LiNbO3 (Cmcm) by r2SCAN+rVV10 => calculated band gap 2.29 eV; vs measured: LiNbO3 (R3c): band gap = 4.09 eV (UV absorption edge)
LiInF4 (Pbcn, #60) by HSE06 => calculated band gap 6.63 eV
CsCl-type PbSe by HSE06 => calculated band gap 0.00 eV; vs measured: PbSe (cubic, Fm-3m): band gap = 0.27 eV (300 K)
Cs2Ca2BrCl5 (I4/mmm, #139) by HSE06 => calculated band gap 6.39 eV
Mn4FeRh (Cmmm, #65) by r²SCAN => calculated band gap 0.00 eV
BaPdS2 (Cmcm, #63) by rev-vdW-DF2 => calculated band gap 0.15 eV
Cu2Be3Te4 (P-43m, #215) by HSE06 => calculated band gap 1.52 eV
MnOsSi (Pnma, #62) by r²SCAN => calculated band gap 0.00 eV
SrHCl (P4/nmm, #129) by DD-r2SCANH with spin-orbit coupling => calculated band gap 6.36 eV
Lu3S4 (Cmmm, #65) by r²SCAN => calculated band gap 0.00 eV
LiMnCl3 (R3c) by r²SCAN => calculated band gap 3.68 eV
Lu3TaO4N2 (P1, #1) by HSE06 => calculated band gap 4.44 eV